Co6ZnGe (P4/mmm), no spin by DFT-LDA => density of states within about 0.2 eV of the Fermi level 2.242 states/eV per atom
BSe (boron monoselenide) (R-3m, No. 166) by DFT-LDA => volume 15.5 Å³/atom
C₃H₂₀Cl₂N₂O₅Pt (P-1, No. 2), P = 2 GPa by DD-r2SCANH => calculated band gap 5.56 eV
Sn₄C₃O (Cmmm, No. 65) by optPBE-vdW (remark: doubtful: it includes the strain energy of another functional's geometry) => formation energy 0.64 eV/atom
CdI2-type nickel dioxide, +0.8% uniaxial deformation along [1-100] by r2SCAN+D3(BJ) => calculated smallest direct gap 1.502 eV
CoNi₅ (Cmmm, No. 65) by DFT (PBEsol) => net magnetic moment 0.81 μB/atom
W₂RuCo₃ (R-3m, No. 166), with the lattice vectors of Nb₂RuCo₃ by r2SCAN meta-GGA => mean distance to the nearest neighbour 2.523 Å, mean distance from the W site to its 16 nearest neighbours 2.857 Å
AlGa₂ (I4/mmm, No. 139), with the lattice vectors of InGa₂ by HSE06 hybrid DFT => density of states within about 0.2 eV of the Fermi level 0.350 states/eV per atom
C₁₄H₁₈Au₂Cl₄N₂ (C2/m, No. 12) by HISS => calculated smallest direct gap 3.210 eV
C₁₈H₁₄O₂S₂ (P-1, No. 2) by optB88-vdW => volume 10.0 Å³/atom; vs expt.: volume 10.94 Å³/atom (293 K, diffraction)
Ta₃Pd₂ (I4/mmm, No. 139), ε_biax = +3% in the (100) plane by r2SCAN meta-GGA => lattice constant c 15.95 Å, density 14.84 g/cm³, mean distance to the nearest neighbour 2.748 Å, shortest distance from Pd to its first shell of neighbours 2.715 Å, longest distance from Pd to its first shell of neighbours 3.387 Å, strain normal to the (100) plane -4.831 %
Ti₃MoRu₃Co (P4mm, No. 99), ε_biax = +3% in the (100) plane by DFT (PBEsol) => density of states within about 0.2 eV of the Fermi level 0.614 states/eV per atom, spin polarisation near the Fermi level -11.18 %, largest spin moment on one atom 1.264 μB, energy relative to the unstrained cell 31.21 meV/atom, mean in-plane stress, positive in tension 11.70 GPa
TaSb (P213), on the lattice of ScSb by r2SCAN meta-GGA => density of states within about 0.2 eV of the Fermi level 1.018 states/eV per atom
Ti₃Ru₂Ir (I4/mmm, No. 139), +2.4% equibiaxial strain in (001), other strain components zero by r2SCAN meta-GGA => density of states within about 0.4 eV of the Fermi level 0.928 states/eV per atom, energy relative to the unstrained cell 24.73 meV/atom, mean in-plane stress, positive in tension 11.30 GPa
Lu₃PbC (Pm-3m, No. 221), with the lattice vectors of Lu₃SnC by DFT-LDA => calculated band gap 0.00 eV
Ta₈Mo (I4/mmm, No. 139) by DFT (PBEsol) => lattice constant a 9.807 Å, lattice constant c 3.250 Å, density 16.40 g/cm³, mean distance to the nearest neighbour 2.796 Å
MnGe₂ (I4/mcm, No. 140) by r2SCAN meta-GGA => density of states within about 0.2 eV of the Fermi level 0.429 states/eV per atom, spin polarisation near the Fermi level -16.24 %, largest spin moment on one atom 2.513 μB
NbRu₅Ge₄ (P4/mmm, No. 123) by HSEsol => calculated band gap 0.00 eV
Sr2Pd4As3 (I-4m2), +1% biaxial strain in the (001) plane, other dimensions held by DFT (PBEsol) => density of states within about 0.2 eV of the Fermi level 0.440 states/eV per atom, energy relative to the unstrained cell 2.382 meV/atom, mean in-plane stress, positive in tension 1.972 GPa
SrAg₃ (R-3m, No. 166) by RPA@r2SCAN => formation energy -0.14 eV/atom
Cd₂TeSO₈ (P-4m2, No. 115), with the lattice vectors of Mg₂TeSO₈ by DFT (PBEsol) (remark: doubtful) => hole mass (harmonic mean over directions) 3.675 m_e
Tl₃CdBi (P2₁/m, No. 11) by DFT (PBEsol) (remark: without LO-TO splitting) => highest zone-center phonon frequency 91 cm-1
GaS (gallium(II) sulfide) (R-3m, No. 166), ε_biax = +2% in the (10-10) plane by r2SCAN+D3(BJ) => calculated band gap 1.98 eV; vs expt.: GaS (3-layer polytype, R-3m): band gap 2.55 eV (film, room-temperature photoluminescence)
Hf₅ZrRh₄ (P4/mmm, No. 123) by optB88-vdW => density of states within about 0.2 eV of the Fermi level 0.780 states/eV per atom
BaSrNi₆ (R-3m, No. 166), P = 6 GPa by r2SCAN meta-GGA => volume 17.3 Å³/atom
Ti5FeZn4 (P4/mmm) by SevenNet-l3i5 (machine-learned potential) (remark: doubtful: it relaxed to a cell whose proportions differ from the given one's by over 8%) => shear modulus (Hill average) 34.99 GPa, Young's modulus (Hill average) 95.71 GPa, elastic constant C11 147.5 GPa, elastic constant C12 105.2 GPa, elastic constant C13 110.8 GPa, elastic constant C33 138.6 GPa
rhombohedral perovskite LaCuO₃, ε_biax = +0.5% in the (0001) plane by r2SCAN meta-GGA => density of states within about 0.2 eV of the Fermi level 0.255 states/eV per atom, energy relative to the unstrained cell 0.428 meV/atom, mean in-plane stress, positive in tension 1.396 GPa
SnGeS₂Se₂ (Cm, No. 8), ε_biax = +2% in the (100) plane by HSE06+D3 => calculated band gap 1.31 eV
MgCd₃Zn₂S₆ (Cm, No. 8) by r2SCAN meta-GGA => mean electron effective mass 0.19 m_e
zircon gadolinium vanadate, -0.8% uniaxial deformation along [001] by MACE-MPA-0+D3(BJ) (machine-learned potential) => energy relative to the unstrained cell 0.700 meV/atom, uniaxial stress, positive in tension -2.005 GPa
C₁₀H₆F₆N₂O₂ (P-1, No. 2), P = 2 GPa by r2SCAN+D4 => calculated smallest direct gap 3.332 eV
Sc₂FeVO₆ (R3, No. 146) by HSE06 hybrid DFT (remark: doubtful) => calculated band gap 1.77 eV